First-principles data

A neutral tellurium-on-sulfur antisite in a sheet of MoSTe (supercell size: 36 atoms) was studied in GGA-PBEsol (remark: doubtful), where its electron affinity equals 3.44 eV.

A two-dimensional crystal of Bi<sub>3</sub>SbTe<sub>6</sub> (#8) (2-layer slab) was studied in r2SCAN+rVV10 (remark: doubtful), where its electron affinity equals 4.39 eV.

In the lab, Sb2Se3 (Pnma) shows an electron affinity of 4.15 eV. Within RPBE+D3, a two-dimensional crystal of diantimony triselenide (#62) (layer number N = 1) is found to have an electron affinity of 3.97 eV.

A (11-20)-oriented surface of Hg<sub>2</sub>Zn<sub>2</sub>S<sub>3</sub>Se (#156) (6.1 Å thick) was studied in GGA-PBE, where its electron affinity equals 4.34 eV.

Within GGA-PBE, the (110) surface of RbNaClI (P4mm) (9.7 Å film) is found to have an electron affinity of 1.87 eV.

Experimentally, ZrO2 (phase not stated) has an electron affinity of 2.5 eV. A (100)-oriented surface of zirconium(IV) oxide (#29) (10.6 Å thick) was studied in GGA-PBEsol, where its electron affinity equals 3.42 eV.

A (110)-oriented surface of ordered Zn<sub>0.5</sub>Cd<sub>0.5</sub>O (#123) (9.0 Å thick) was studied in r2SCAN meta-GGA, where its electron affinity equals 4.38 eV.

Within GGA-PBE, the (010) surface of Sc5InN6 (Cmmm) (13.7 Å film) is found to have an electron affinity of 3.54 eV.

Measurements on LiNbO3 (R3c) find an electron affinity of 1.5 eV. The (11-20) surface of ferroelectric LiNbO3 (R3c) (5.1 Å film) was studied in DFT-LDA, where its electron affinity equals 3.38 eV.

Within GGA-PBE, indium substituting for gallium in a sheet of nickel thiogallate (1 in every 8 substituted) (remark: not the ground state) is found to have an electron affinity of 4.35 eV.

Within GGA-PBEsol, a (11-20)-oriented surface of CdHgSSe (#160) (6.4 Å thick) is found to have an electron affinity of 4.46 eV.

A (100)-oriented surface of Cd<sub>2</sub>ZnS<sub>2</sub>Se (#119) (6.1 Å thick) was studied in PBE+D3, where its electron affinity equals 3.98 eV.

A (11-20)-oriented surface of CdHgZnS<sub>3</sub> (#156) (6.0 Å thick) was studied in HSE06@PBE, where its electron affinity equals 3.96 eV.

Within HSEsol, a (010)-oriented surface of HfSnO<sub>4</sub> (#30) (9.8 Å thick) is found to have an electron affinity of 4.86 eV.

Within HSE06 hybrid DFT, a two-dimensional crystal of chromium thiobromide (#59) (layer number N = 1) is found to have an electron affinity of 5.07 eV.

Within HSE06@PBE, the (11-20) surface of GaAlN2 (P3m1) (6.3 Å film) is found to have an electron affinity of 3.20 eV.

A two-dimensional crystal of alpha-plumbous oxide (3-layer slab) was studied in rev-vdW-DF2, where its electron affinity equals 2.71 eV.

A (11-20)-oriented surface of In<sub>3</sub>Al<sub>2</sub>AsSb<sub>4</sub> (#160) (4.4 Å thick) was studied in r2SCAN meta-GGA, where its electron affinity equals 3.66 eV.

A (100)-oriented surface of AgLiS (#63) (6.8 Å thick) was studied in HSE06@PBE, where its electron affinity equals 2.65 eV.

When the (110) surface of GaSb (F-43m) is measured, the electron affinity is 4.06 eV (single crystal, (110) face, photoelectric threshold minus gap). A (110)-oriented surface of gallium(III) antimonide (17.3 Å thick) was studied in HSE06@PBE, where its electron affinity equals 3.76 eV.

A two-dimensional crystal of MoSeTe (#164) (layer number N = 1) was studied in r2SCAN+D3(BJ) (remark: doubtful), where its electron affinity equals 3.54 eV.

In the lab, InAs (F-43m) shows an electron affinity of 4.9 eV. A (001)-oriented surface of indium monoarsenide (#205) (3.7 Å thick) was studied in GGA-PBEsol, where its electron affinity equals 3.68 eV.

A thin film exposing the (110) face of disodium telluride (ca. 8 Å thick, outermost sodium exchanged for lithium) was studied in GGA-PBE, where its electron affinity equals 2.92 eV.

Within GGA-PBEsol, a neutral selenium monovacancy in a sheet of BiSbSeTe<sub>2</sub> (supercell size: 35 atoms) is found to have an electron affinity of 4.15 eV.

A (001)-oriented surface of rock-salt scandium(III) nitride (#225) (6.7 Å thick) was studied in PW91, where its electron affinity equals 3.37 eV.

A (11-20)-oriented surface of Ga<sub>5</sub>P<sub>2</sub>As<sub>2</sub>Sb (#160) (8.1 Å thick) was studied in DFT-LDA, where its electron affinity equals 4.11 eV.

A two-dimensional crystal of ordered HfSe<sub>0.75</sub>S<sub>1.25</sub> (#8) (2-layer slab) was studied in HSE06@PBE, where its electron affinity equals 4.78 eV.

A (100)-oriented surface of alpha-magnesium dihydride (9.0 Å thick) was studied in r2SCAN+D3(BJ), where its electron affinity equals 2.39 eV.

Within HSE06@PBE, a (10-10)-oriented surface of MgZn<sub>5</sub>O<sub>6</sub> (#157) (14.6 Å thick) is found to have an electron affinity of 4.58 eV.

A (100)-oriented surface of SrCaTi<sub>2</sub>O<sub>6</sub> (#121) (8.1 Å thick) was studied in GGA-PBEsol, where its electron affinity equals 3.72 eV.

As measured, MoS2 (P63/mmc) has an electron affinity of 4 eV. Within HSE06@PBE, a two-dimensional crystal of rhombohedral moly disulfide (4-layer slab) (remark: doubtful: the step to a band edge, which was taken from another method's bands, may not hold here) is found to have an electron affinity of 3.84 eV.

A (110)-oriented surface of Sc<sub>2</sub>GaN<sub>3</sub> (#139) (8.8 Å thick) was studied in GGA-PBEsol, where its electron affinity equals 2.86 eV.